rhombohedral Na2ScO6Cl (space group R-3); optB88-vdW; E_f: -1.26 eV/atom
hexagonal Sc4InGeC2 (space group P-6m2); r²SCAN+SOC; density of electronic states g(E) within roughly 0.2 eV on either side of the Fermi level: 0.330 states/eV per atom
orthorhombic PdB (space group Cmcm); HSE06 hybrid DFT; calculated bandgap: 0.00 eV
cubic MgTaIrZn (space group F-43m); HSE06 hybrid DFT; V/N: 15.5 Å^3/atom
InAl3As3P (space group Pm); r²SCAN+SOC; calculated minimum direct energy gap: 1.670 eV
triclinic ZnCdHgO3 (space group P1); r2SCAN meta-GGA; Debye temperature from elastic constants: 196.6 K
trigonal Be2CdZnTe4 (space group P3m1); DFT (PBEsol); Debye temperature from elastic constants: 233.5 K
orthorhombic TiCuAl (space group Imma); HSE06 hybrid DFT (remark: doubtful: it includes the strain energy of another functional's geometry); E_f: -0.37 eV/atom
orthorhombic Al4NAs3 (space group Amm2), (001) plane strained biaxially by +0.5%; r2SCAN meta-GGA; longest N–neighbour distance in the first coordination sphere: 2.188 Å; out-of-plane strain ε_⊥ for the (001) orientation: -0.547 %
cubic Ca6Sn2O (space group Fm-3m); DFT (PBEsol); E_f: -1.16 eV/atom
tetragonal Mg2NbPd3 (space group P4/mmm); HSE06 hybrid DFT; lowest zone-center optical phonon frequency (negative if imaginary): 82.90 cm^-1
rhombohedral Be2Zn3Se4Te (space group R3m); DFT (PBEsol); calculated minimum direct energy gap: 1.531 eV
zincblende CoN; BEEF-vdW (remark: without LO-TO splitting); ω_max(Γ): 584 cm^-1
cubic Be4IrAl (space group F-43m); SevenNet-0+D3(BJ) (machine-learned potential); bulk elastic modulus: 188 GPa
SrNi2Si2N (space group Fmmm); DFT-LDA; density of electronic states g(E) within roughly 0.4 eV on either side of the Fermi level: 0.355 states/eV per atom
ilmenite-type ZnSnO3, [0001] axis strained uniaxially by +3.6%; DFT (PBEsol) (remark: without LO-TO splitting); ω_max(Γ): 594 cm^-1
RuB2-type OsB2, (001) plane strained biaxially by +1%; HSEsol; calculated bandgap: 0.00 eV [experimental value: unstrained OsB2 (orthorhombic, Pmmn): band gap 0 eV (metallic, no gap)]
Nb10SnPb (space group C2/m); PET-OMAD-S (machine-learned potential) (remark: without LO-TO splitting); ω_max(Γ): 229 cm^-1
rhombohedral CdBe3Se3Te (space group R3m); SevenNet-l3i5 (machine-learned potential) (remark: without LO-TO splitting); ω_max(Γ): 460 cm^-1
BeZn5S6 (space group P3m1); r2SCAN meta-GGA; mass density: 3.899 g/cm3; mean nearest-neighbor separation: 2.276 Å; unit cell dimension a: 3.746 Å; cell length c: 18.51 Å; average S-site bond length (4 nearest neighbors): 2.302 Å
monoclinic Mo3S3Se2Te (space group Cm), (001) plane strained biaxially by -0.75%; MACE-MPA-0+D3(BJ) (machine-learned potential); strain energy: 1.699 meV per atom; mean in-plane stress σ_∥ (positive = tensile): -1.869 GPa
orthorhombic SnCl3Br (space group Pmn2_1), pressurized to 3 GPa; PET-OMat-S+D3(BJ) (machine-learned potential); V/N: 26.8 Å^3/atom
trigonal RbKAg2Se2 (space group P-3m1); PET-OMat-S+D3(BJ) (machine-learned potential) (remark: without LO-TO splitting); ω_max(Γ): 157 cm^-1
hexagonal TiCu2Al (space group P6_3/mmc); SevenNet-0 (machine-learned potential); lowest zone-center optical phonon frequency (negative if imaginary): 81.92 cm^-1
tetragonal LaOsSi3 (space group I4mm); HSE06 hybrid DFT; calculated bandgap: 0.00 eV
tetragonal Ti3Zn2In (space group P4/mmm); r2SCAN meta-GGA; density of electronic states g(E) within roughly 0.2 eV on either side of the Fermi level: 1.010 states/eV per atom
Heusler Co2MnGa (space group Fm-3m); optB86b-vdW; density of electronic states g(E) within roughly 0.2 eV on either side of the Fermi level: 0.578 states/eV per atom; mean magnitude of the group velocity on the Fermi surface: 1.852 10⁵ m/s; spin polarization near E_F: 74.08 %; largest local spin magnetic moment μ_spin: 2.684 μ_B [experimental value: ordered moment 3 μB (L21, for Mn)]
trigonal LiIrS2 (space group P-3m1); HSE06 hybrid DFT; E_f: -0.92 eV/atom
NiCu2Al3 (space group P-3m1); HSE06 hybrid DFT; density of electronic states g(E) within roughly 0.2 eV on either side of the Fermi level: 0.146 states/eV per atom
orthorhombic Cd5S3SeTe (space group Imm2); DFT (PBEsol); V/N: 27.1 Å^3/atom
trigonal MgCd2Zn3Se6 (space group P3m1); r2SCAN meta-GGA; mass density: 5.024 g/cm3; mean nearest-neighbor separation: 2.500 Å; unit cell dimension a: 4.136 Å; cell length c: 20.50 Å; average Se-site bond length (4 nearest neighbors): 2.545 Å
monoclinic AlGa3P2Sb2 (space group C2); PET-OMAD-S+D3(BJ) (machine-learned potential); bulk elastic modulus: 68 GPa